Calculated properties

HSE12s gives cubic antiperovskite SnCa$_{3}$O (uniaxial strain ε = -0.75% along [111]) a theoretical smallest direct gap of 0.387 eV, an energy relative to the unstrained cell of 0.552 meV/atom and a uniaxial stress, positive in tension of -0.991 GPa.
PBEsol predicts that UPSe (space group P4/nmm) has a lattice constant a of 3.824 Å, a lattice constant c of 8.069 Å, a density of 9.794 g/cm³ and a mean distance to the nearest neighbour of 2.790 Å. In the lab, it shows a = 3.951, c = 8.185 Å (diffraction).
PBEsol predicts that PtTiSi$_{2}$ (space group Pmmm, no. 47) (uniaxial strain ε = -2% along [010]) has a density of states within about 0.2 eV of the Fermi level of 0.543 states/eV per atom, a mean Fermi velocity of 4.633 10⁵ m/s, an energy relative to the unstrained cell of 0.862 meV/atom and a uniaxial stress, positive in tension of -0.759 GPa.
mBEEF gives In$_{2}$Pu (space group Fd$\bar{3}$m, no. 227) a volume of 25.2 Å³ per atom.
HSE06 gives Ga$_{4}$CuIr$_{3}$La$_{2}$ (space group P$\bar{4}$m2, no. 115) (biaxial ε$_{∥}$ = -2%, (110) plane) (remark: doubtful) an energy relative to the unstrained cell of 1.231 meV/atom.
PBEsol predicts that Ga4AlP5 (space group R3m) has a mean electron mass of 0.38 electron masses.
CHGNet 0.3.0 (machine-learned potential) gives TaMoAuAl5 (space group Pmm2) (+0.5% biaxial strain in the (100) plane) (remark: doubtful: it relaxed to a cell whose proportions differ from the given one's by over 8%) a volume of 15.9 Å³ per atom.
r2SCAN predicts that Al$_{2}$ScN$_{3}$ (space group Amm2, no. 38) has a hole mass (harmonic mean over directions) of 0.436 m_e.
r2SCAN gives Ru9Pt (space group P-6m2) (at 5 GPa) a volume of 13.5 Å³ per atom.
PBEsol gives TiRhCoCu (space group Pmmm) a density of states within about 0.2 eV of the Fermi level of 0.774 states/eV per atom, a mean Fermi velocity of 2.447 10⁵ m/s, a spin polarisation near the Fermi level of -68.39 %, a largest spin moment on one atom of 0.681 μB, a magnetocrystalline anisotropy (positive for an easy axis) of 0.035 meV/atom and a magnetocrystalline anisotropy per volume (positive for an easy axis) of 0.452 MJ/m³.
HSE06+D3 predicts that As4Te3S3 (space group Cm) (-1.2% biaxial strain in the (001) plane) has a lattice constant a of 13.71 Å, a lattice constant b of 3.725 Å, a lattice constant c of 9.808 Å, a density of 5.180 g/cm³, a mean distance to the nearest neighbour of 2.438 Å and a shortest distance from Te to its first shell of neighbours of 2.656 Å.
r2SCAN predicts that CuV$_{5}$ (space group P4/mmm, no. 123) has a volume of 13.0 Å³ per atom.
HSE06 predicts that BiSn$_{2}$Pd$_{4}$Sb (space group F222, no. 22) has a density of states within about 0.2 eV of the Fermi level of 0.381 states/eV per atom.
PBEsol+D3 gives C$_{6}$H$_{10}$O$_{6}$ (space group C2, no. 5) (P = 6 GPa) (remark: doubtful) a mean electron mass of 6.05 electron masses.
MACE-MPA-0 (machine-learned potential) predicts that Ni$_{5}$Si (space group P$\bar{6}$2m, no. 189) has a bulk modulus of 196 GPa.
vdW-DF2 gives Ti$_{4}$SeTe$_{7}$ (space group P3m1, no. 156) an energy of formation of -0.62 eV per atom.